{"formula": "YSc₈", "sg": "I4/mmm", "case": "(110) face, 20.7 Å film", "xc": "MS1", "remark": "doubtful: it includes the strain energy of another functional's geometry", "E_surf [J m-2]": 1.20}
{"formula": "skippenite (Bi₂Se₂Te)", "xc": "DD-r2SCANH", "theoretical widest band gap in the vicinity of the Fermi level [eV]": 1.205, "theoretical E_LUMO − E_HOMO [eV]": 1.205, "experimental value": "Bi2Se2Te (alloy, R-3m): band gap = 0.25 eV (ARPES at 10-80 K)"}
{"formula": "9R-BaRuO₃", "sg": "R-3m", "case": "cadmium dopant on a ruthenium site (CdRu) (site 2 of 2), 1 in 6", "xc": "PBEsol", "energy of substitution [eV]": 1.20}
{"formula": "Cr₂Rh₃Pt₄", "sg": "C2/m", "case": "(001) face, 7.6 Å film", "xc": "r2SCAN+rVV10", "remark": "not the ground state; doubtful", "electron work function [eV]": 4.76}